{"formula": "tetragonal MgF2", "xc": "DFT-PBEsol", "elastic stiffness coefficient c33 [GPa]": 195.6, "elastic stiffness coefficient c44 [GPa]": 51.93, "VRH Poisson's ratio": 0.280, "vL (polycrystal) [km s⁻¹]": 7.260, "polycrystalline transverse sound velocity [km s⁻¹]": 4.014, "Debye temperature from elastic constants [K]": 599.2, "lab value": "C33 = 201 GPa (single crystal), C44 = 55.2 GPa (single crystal, 298 K, ultrasonic pulse), Poisson's ratio = 0.269, longitudinal speed of sound = 7.4 km/s (rutile, polycrystal), transverse speed of sound = 4.14 km/s (rutile, polycrystal), Debye temperature = 626 K (single crystal, 173 K, from elastic constants)"}
{"formula": "NbWC", "sg": "Pmn21", "xc": "PET-OMAD-S (machine-learned potential)", "remark": "without LO-TO splitting", "highest phonon wavenumber at q = 0 (without LO–TO splitting) [1/cm]": 673}
{"formula": "InAlP2", "sg": "P3m1", "xc": "GFN1-xTB (tight binding)", "mean atomic volume [Å³ per atom]": 24}
{"formula": "rock-salt AgBr", "xc": "DFT-PBE", "enthalpy of formation [eV/atom]": -0.4, "lab value": "formation enthalpy = -100.4 kJ/mol (298.15 K)"}
{"formula": "cubic Ag2O", "sg": "Pn-3m", "xc": "DFT-r2SCAN", "mean atomic volume [Å³ per atom]": 18, "lab value": "volume = 17.50 Å³/atom (diffraction)"}
{"formula": "B2NP", "sg": "P3m1", "xc": "HSE06@PBE", "theoretical electronic band gap [eV]": 1.1}
{"formula": "BN", "sg": "F-43m", "case": "at 4 GPa", "xc": "HSE06@PBE", "theoretical electronic band gap [eV]": 5.9, "lab value": "BN (cubic, F-43m) at ambient pressure: band gap = 6.4 eV"}
{"formula": "TiRu", "sg": "Pm-3m", "case": "at the lattice parameters of HfRu", "xc": "DFT-r2SCAN", "bulk resistivity at room temperature [μΩ cm]": 11}
{"formula": "AlSb", "sg": "F-43m", "case": "+1.5% biaxial strain in the (001) plane", "xc": "DFT-r2SCAN", "mean atomic volume [Å³ per atom]": 30, "lab value": "unstrained AlSb (F-43m): volume = 28.86 Å³/atom (diffraction)"}
{"formula": "rock-salt NbC", "sg": "Fm-3m", "xc": "DFT-PBE", "DOS within ~0.2 eV of EF [states/eV per atom]": 0.381, "⟨vF⟩ [10⁵ m/s]": 7.837, "Drude plasma energy ħω_p averaged over directions [eV]": 7.323, "⟨ρλ⟩ (orientational average) [10⁻¹⁶ Ω m²]": 7.261}
{"formula": "Ga2AlP3", "sg": "I-4m2", "xc": "PET-OMAD-S (machine-learned potential)", "bulk elastic modulus [GPa]": 80}
{"formula": "CaCN2", "sg": "R-3m", "xc": "SevenNet-l3i5 (machine-learned potential)", "enthalpy of formation [eV/atom]": -1.0, "lab value": "formation enthalpy = -352 kJ/mol (298 K)"}
{"formula": "zinc-blende AlP", "sg": "F-43m", "case": "(001) biaxial strain, ε = -1%", "xc": "DFT-PBEsol", "strain energy per atom [meV per atom]": 1.687, "⟨σ∥⟩ (tension positive) [GPa]": -1.296}
{"formula": "TiVC", "sg": "R3m", "xc": "DFT-PBEsol", "remark": "without LO-TO splitting", "highest phonon wavenumber at q = 0 (without LO–TO splitting) [1/cm]": 701}
{"formula": "AuGaO2", "sg": "R-3m", "xc": "PET-OMat-S (machine-learned potential)", "lowest zone-center optical phonon frequency (negative if imaginary) [1/cm]": 95.67}
{"formula": "SrCl2", "sg": "Pnnm", "xc": "DFT-PBEsol", "remark": "without LO-TO splitting", "highest phonon wavenumber at q = 0 (without LO–TO splitting) [1/cm]": 230}
{"formula": "β1-Cu3Al", "case": "(001) biaxial strain, ε = +2.4%", "xc": "PET-OMat-S (machine-learned potential)", "lowest zone-center optical phonon frequency (negative if imaginary) [1/cm]": 148.5}
{"formula": "hexagonal HfB2", "xc": "RPBE", "DOS within ~0.4 eV of EF [states/eV per atom]": 0.089}
{"formula": "HfRhCoAl", "sg": "P4mm", "xc": "DFT-PBEsol", "remark": "without LO-TO splitting", "highest phonon wavenumber at q = 0 (without LO–TO splitting) [1/cm]": 353}
{"formula": "graphite (C)", "sg": "P63/mmc", "case": "(0001) biaxial strain, ε = -1%", "xc": "rev-vdW-DF2", "mean atomic volume [Å³ per atom]": 8, "lab value": "unstrained C (P63/mmc): volume = 8.82 Å³/atom (diffraction)"}
{"formula": "IrCu", "sg": "P4/mmm", "xc": "DFT-PBEsol", "DOS within ~0.2 eV of EF [states/eV per atom]": 1.495, "⟨vF⟩ [10⁵ m/s]": 3.457, "GH [GPa]": 81.54, "Young's modulus (Voigt–Reuss–Hill average) [GPa]": 221.4, "elastic stiffness coefficient c11 [GPa]": 404.8, "elastic stiffness coefficient c12 [GPa]": 206.3}
{"formula": "cubic perovskite CsCaBr3", "xc": "DFT-PBE", "electron band mass [mₑ]": 0.34}
{"formula": "L12 ScAl3", "case": "at p = 5 GPa", "xc": "DFT-PBEsol", "cell length a [angstrom]": 4.005, "crystal density [g/cm³]": 3.254, "mean nearest-neighbour (NN) spacing [angstrom]": 2.832, "shortest bond length from Sc to its first coordination sphere [angstrom]": 2.832, "longest Sc bond length in the first coordination shell [angstrom]": 2.832, "volume strain εV [%]": -4.822, "lab value": "ScAl3 (L12 ordered cubic, Pm-3m) at ambient pressure: a = 4.103 Å (300 K); ScAl3 (Pm-3m) at ambient pressure: density = 3.032 g/cm³ (X-ray density)"}
{"formula": "TiSiC2", "sg": "P3m1", "case": "+2% uniaxial deformation along [0001]", "xc": "DFT-PBEsol", "mean atomic volume [Å³ per atom]": 12}